Simulation summary

| Compound | Symmetry | System | Theory | Remark | Result | measured |
|---|---|---|---|---|---|---|
| AuGaSSe | - | isolated sheet | DFT-PBE | - | D(E) averaged from about 0.2 eV below to about 0.2 eV above EF 0.586 states/eV per atom | - |
| ordered Ga₀.₈Al₀.₂P₀.₂As₀.₈ | I4̄m2 | - | PBE0 | - | calculated minimum vertical band gap 2.355 eV | - |
| CsKTeCl₆ | F4̄3m | (111)-plane biaxial strain: +4.5%, cell clamped out of plane | hybrid DFT (HSE06) | - | calculated energy band gap 3.62 eV | - |
| CdMnZnS₃ | Imm2 | - | PBE+U | - | net magnetic moment μ 0.00 μ_B/atom | - |
| SnO | Cmce | - | r²SCAN+rVV10 | - | E_form -1.34 eV atom⁻¹ | SnO (tetragonal, P4/nmm): formation enthalpy = -286.8 kJ/mol (298.15 K) |
| ordered Hf₀.₅Zr₀.₅O₂ | Pban | -1% (100) biaxial strain | DFT-PBE | - | atomic volume 11.3 Å³/atom | - |
| GaP | R-3m | - | DFT-PBEsol | doubtful | static dielectric constant 13.8 | GaP (zincblende, F-43m): static permittivity = 11.1 (300 K) |
| 2H-SiC | - | initialized in the wurtzite phase | DFT (LDA) | - | atomic volume 10.2 Å³/atom | volume = 10.34 Å³/atom (diffraction) |